We ran r2SCAN on $\mathrm{Li_{Zn}}$ (site 4 of 5) in ordered ZnS$_{0.625}$Se$_{0.375}$ in Pmm2 (1 out of 16) and found that its substitution energy is 0.49 eV.
We ran PBEsol on the (110) facet of Hf$_5$Ru$_4$In in P4/mmm (6.7 Å thick) and found that its surface energy is 2.20 J/m2.
We ran PBEsol on $\mathrm{Co_{Ag}}$ (next to 7 Ag and 3 Te) in RbAg$_3$Te$_2$ in P$\bar{1}$ (1 out of 18) and found that its calculated gap between filled and empty levels is 0.137 eV.
When $\mathrm{Te_{Br}}$ (site 2 of 2) in K$_2$SrSnBr$_6$ in R3 (dopant: Te, 16.7%) is calculated with HSE06 (remark: doubtful), the calculated widest gap near the Fermi level is 0.620 eV, the net spin moment of the cell is 0.333 μB and the largest spin moment on one atom is 0.194 μB.
We ran r2SCAN+D3(BJ) on $\mathrm{I_{Te}}$ (next to 1 Cd and 3 Hg) in Cd$_3$HgS$_2$Te$_2$ in R3m (1 out of 8) (remark: doubtful: it includes the strain energy of another functional's geometry) and found that its substitution energy is 0.14 eV.
We ran HSE06 on the (10$\bar{1}$1) facet of La$_6$Al$_7$ in R$\bar{3}$m (14.9 Å thick) and found that its work function is 2.85 eV.
We ran PBEsol on the (100) surface of BaMgAgGe2 in I-4m2 (9.0 Å film) and found that its work function is 3.40 eV.
When Mn$_3$SnC in Cmcm is calculated with BEEF-vdW, the density of states within about 0.4 eV of the Fermi level is 0.671 states/eV per atom, the spin polarisation near the Fermi level is -28.63 % and the largest spin moment on one atom is 2.792 μB. In experiments on Mn3SnC (cubic antiperovskite, Pm-3m), the ordered moment is 2.5 μB (for Mn, 6 K, neutron powder diffraction).
We ran HSE06 on the (010) facet of Ag$_3$AuS$_2$ in Ibam (12.7 Å thick) and found that its electron affinity is 3.22 eV.
We ran r2SCAN on ordered Cs$_{0.5}$Li$_{0.5}$Cl in P4/nmm and found that its calculated band gap is 5.90 eV.
We ran r2SCAN+SOC on the (100) facet of BaCaSb in P4/nmm (12.3 Å thick) and found that its calculated band gap is 0.00 eV.
When a substitutional vanadium impurity at the Ti site in Fe$_2$TiO$_5$ in C2/c (1 out of 4) is calculated with PBEsol, the substitution energy is 2.07 eV.
When the (11$\bar{2}$0) facet of Ta$_2$NbSiC$_4$ in P3m1 (4.9 Å thick) is calculated with HSE06, the density of states within about 0.2 eV of the Fermi level is 0.163 states/eV per atom.
We ran PBEsol on $\mathrm{Li_{Pd}}$ (13-fold site) in Pd$_3$Ge in I4/mcm (1 out of 24) and found that its density of states within about 0.4 eV of the Fermi level is 0.294 states/eV per atom.
We ran HSE06 on the (010) facet of CaCuBi in Pnma (6.9 Å thick) and found that its electron affinity is 3.55 eV.
When MnCrAl$_2$B$_2$ in C2/m is calculated with PBEsol, the mean distance from Mn to its 6 nearest neighbours is 2.109 Å and the mean distance from Cr to its 6 nearest neighbours is 2.120 Å.